crystal, symmetry, method, result, lab value
TiN, -, DFT (LDA), elastic modulus C44 182.3 GPa; Hill-averaged Poisson ratio 0.229; v_L (polycrystal) 10.41 km/s; v_t (polycrystal) 6.172 km/s; θ_D^el 975.8 K, "C44 = 163 GPa (cubic), Poisson's ratio = 0.222 (ceramic, hot isostatically pressed at 180 MPa, about 99.3% dense, vibrating discs), longitudinal speed of sound = 9.4 km/s (Brillouin scattering), transverse speed of sound = 5.72 km/s (Brillouin scattering), Debye temperature = 636 K (B1, calorimetric, computed per mole of metal atoms, not per mole of all atoms, low-temperature specific heat)"
Hg4S2SeTe, "R3m, No. 160", Stillinger-Weber (force field), elastic modulus C44 17.45 GPa, -
Ir3Ga, "Pm-3m, No. 221", AM05, elastic modulus C44 153.3 GPa; Hill-averaged Poisson ratio 0.354; v_L (polycrystal) 4.815 km/s; v_t (polycrystal) 2.286 km/s; θ_D^el 317.5 K, -
wurtzite InSb, P63mc, PET-OMat-S (machine-learned potential), elastic modulus C44 16.24 GPa; Hill-averaged Poisson ratio 0.293; empirical-model Hv 2.894 GPa; v_L (polycrystal) 3.489 km/s; v_t (polycrystal) 1.888 km/s; θ_D^el 189.0 K, "InSb (F-43m): Poisson's ratio = 0.298 (isotropic average of measured elastic constants), longitudinal speed of sound = 3.7 km/s, transverse speed of sound = 1.91 km/s (293 K), Debye temperature = 208 K (from elastic constants); InSb (sphalerite, F-43m): Vickers hardness = 220 kgf/mm² (square pyramid, H50)"